DFT results

Cu6NbVTe8 in P-42m | HSE06 | calculated band gap E$_{g}$: 1.35 eV
mercuric sulfide in Pmn2$_{1}$, orthorhombic | HSE06 | calculated band gap E$_{g}$: 1.29 eV [experiment: HgS (P3121): band gap 2.1 eV (red form)]
C$_{11}$H$_{9}$ClN$_{2}$O$_{2}$ in P-1, triclinic | r2SCAN+rVV10 | calculated band gap E$_{g}$: 3.18 eV
Cl6 Gd1 Li1 Rb2 in Fm-3m, cubic | HSE06 | calculated band gap E$_{g}$: 6.15 eV
RbCeScCl6 in C2/c | HSE06 | calculated band gap E$_{g}$: 1.40 eV
Al2 Be1 Se4 in I-4, tetragonal | HSE06 | calculated band gap E$_{g}$: 3.33 eV
Ag2 Cu1 O7 P2 in C2/c, monoclinic | HSE06 | calculated band gap E$_{g}$: 3.29 eV
Bi4As2Se3 in P-3m1 | GW (G0W0 from r2SCAN) | calculated band gap E$_{g}$: 0.60 eV
lithium metaphosphate in P2$_{1}$/c, monoclinic | r²SCAN | calculated band gap E$_{g}$: 6.45 eV
Pd7Cu4Ga in P-3m1 | r²SCAN | calculated band gap E$_{g}$: 0.00 eV
Sb2 Sn3 Te1 in Fddd, orthorhombic | r2SCAN+rVV10 | calculated band gap E$_{g}$: 0.00 eV
LaAg in Pnma | r²SCAN | calculated band gap E$_{g}$: 0.00 eV [experiment: LaAg (Pm-3m): band gap 0 eV (a metal, no gap)]
Ag5 Zn1 in R32, rhombohedral | r²SCAN | calculated band gap E$_{g}$: 0.00 eV
Au1 Ga1 S2 in Pc, monoclinic | r²SCAN | calculated band gap E$_{g}$: 1.43 eV
C$_{9}$H$_{8}$N$_{2}$O$_{7}$ in Fdd2, orthorhombic | HSE06 | calculated band gap E$_{g}$: 5.98 eV
Ag2 S6 Sb2 U1 in C2/m, monoclinic | HSE06 | calculated band gap E$_{g}$: 1.53 eV
Rb6AlP3 in P21/m | HSE06 | calculated band gap E$_{g}$: 1.24 eV
Ca1 La1 Li1 S3 in Pnma, orthorhombic | r²SCAN | calculated band gap E$_{g}$: 2.25 eV
Rh3 Ti2 Zn2 in C2/m, monoclinic | r²SCAN | calculated band gap E$_{g}$: 0.00 eV
Ce2 Cs2 Se6 V1 in C2/m, monoclinic | HSE06 | calculated band gap E$_{g}$: 0.09 eV
Pd2Pt3Sb2 in C2/m | HSE06 | calculated band gap E$_{g}$: 0.00 eV
Bi2 K2 Na1 Sc1 in Ibam, orthorhombic | HSE06 | calculated band gap E$_{g}$: 1.37 eV
Cu2 O9 Sr3 Ta1 in P-3m1, trigonal | HSE06 | calculated band gap E$_{g}$: 0.00 eV
As1 Pa1 Se1 in I4/mmm, tetragonal | HSE06 | calculated band gap E$_{g}$: 0.00 eV
F6 Sr1 Zn2 in P-31m, trigonal | GW (G0W0 from r2SCAN) | calculated band gap E$_{g}$: 9.20 eV
Ba2 Nb1 O6 Sr1 in P2$_{1}$/c, monoclinic | HSE06 | calculated band gap E$_{g}$: 0.35 eV
Pt1 S1 Se1 in R-3m, rhombohedral | HSE06 | calculated band gap E$_{g}$: 0.73 eV
Hf2 N2 O1 in P1, triclinic | HSE06 | calculated band gap E$_{g}$: 3.08 eV
Ca2 Gd1 O6 Os1 in C2/m, monoclinic | HSE06 | calculated band gap E$_{g}$: 2.28 eV
O13 Re2 S2 in Pbcm, orthorhombic | HSE06 | calculated band gap E$_{g}$: 3.69 eV
Mg2 Na2 S6 U1 in C2/m, monoclinic | HSE06 | calculated band gap E$_{g}$: 2.27 eV
K2Zn2O3 in C2/m | HSE06 | calculated band gap E$_{g}$: 3.10 eV